First-principles data

When trigonal AgBTi (space group P-3m1) is calculated with r²SCAN, the ΔE<sub>f</sub> is -0.52 eV atom⁻¹.

We ran rVV10 on triclinic C<sub>30</sub>H<sub>16</sub>N<sub>9</sub> (space group P-1) and found that its atomic volume is 11.1 A^3/atom. When it is measured, the volume is 11.43 Å³/atom (100 K, diffraction).

When Sc2AuS (space group Cmcm) is calculated with PET-OMat-S (machine-learned potential), the Voigt–Reuss–Hill shear modulus is 34.70 GPa, the VRH Young's modulus is 92.83 GPa, the Poisson's ratio from the Hill-averaged bulk and shear moduli is 0.338, the longitudinal wave velocity of the polycrystalline aggregate is 4.554 km s⁻¹, the v<sub>t</sub> (polycrystal) is 2.254 km s⁻¹ and the Debye temperature from elastic constants is 280.4 K.

When orthorhombic BiCu<sub>3</sub>In<sub>2</sub> (space group Amm2) (at 5 GPa) is calculated with r²SCAN, the atomic volume is 18.3 A^3/atom.

We ran HSE on trigonal NbS<sub>5</sub>SeSn<sub>2</sub> (space group P3m1) (remark: doubtful: it includes the strain energy of another functional's geometry) and found that its ΔE<sub>f</sub> is -0.58 eV atom⁻¹.

When LuNi6Se8 (space group Fm-3m) is calculated with HSE, the DOS within ~0.4 eV of E<sub>F</sub> is 0.442 states/eV per atom.

We ran GGA-PBEsol on tetragonal MgPb<sub>2</sub>S<sub>2</sub>Se (space group I4mm) and found that its hole conductivity effective mass (directional harmonic mean) is 0.217 m0.

We ran r²SCAN on orthorhombic Au<sub>4</sub>BiIn<sub>2</sub>Sb (space group Amm2) (+0.8% uniaxial strain along [010]) (remark: doubtful) and found that its strain-induced change in total energy is 0.243 meV/atom.

We ran DFT-LDA on Cu3Mg (space group Pm-3m) and found that its Poisson's ratio from the Hill-averaged bulk and shear moduli is 0.334, its longitudinal wave velocity of the polycrystalline aggregate is 5.092 km s⁻¹, its v<sub>t</sub> (polycrystal) is 2.545 km s⁻¹ and its Debye temperature from elastic constants is 369.9 K.

When SnS2 (space group R-3m) (at 2 GPa) is calculated with HSE06+D3(BJ), the computed VBM–CBM gap is 2.07 eV. In experiments on SnS2 (berndtite, P-3m1) at ambient pressure, the band gap is 2.1 eV.

We ran r²SCAN on monoclinic Ge<sub>5</sub>Se<sub>3</sub>Sn<sub>2</sub>Te<sub>4</sub> (space group Cm) (+2% biaxial strain in the (100) plane) and found that its lattice constant a is 42.23 Å, its cell length b is 4.226 Å, its c-axis lattice parameter is 4.624 Å, its calculated density is 5.424 g/cc, its average nearest-neighbor distance is 2.725 Å and its smallest first-neighbour distance of germanium is 2.583 Å.

When HfZrSbAs (space group P3m1) is calculated with r²SCAN, the calculated density is 8.789 g/cc, the average nearest-neighbor distance is 2.738 Å, the lattice constant a is 3.918 Å and the c-axis lattice parameter is 26.51 Å.

When trigonal BaO<sub>9</sub>Sr<sub>2</sub>Ti<sub>3</sub> (space group P-3m1) (+2.4% biaxial strain in the (0001) plane) is calculated with rigid-ion Morse (force field), the atomic volume is 12.8 A^3/atom.

We ran PET-OMat-S (machine-learned potential) on cubic Cr<sub>6</sub>IrRh (space group Pm-3) and found that its lowest optical phonon frequency at Γ (imaginary shown as negative) is 111.8 cm^-1.

We ran PET-MAD-S 1.6+D3(BJ) (machine-learned potential) on FrKNaSb (space group P-3m1) (on the lattice of FrRbNaSb) and found that its elastic tensor component C<sub>44</sub> is 9.67 GPa, its Poisson's ratio from the Hill-averaged bulk and shear moduli is 0.149, its longitudinal wave velocity of the polycrystalline aggregate is 2.360 km s⁻¹, its v<sub>t</sub> (polycrystal) is 1.515 km s⁻¹ and its Debye temperature from elastic constants is 141.3 K.

When Ge4SeTe3 (space group Cm) is calculated with DFT-LDA, the computed smallest direct gap is 0.289 eV.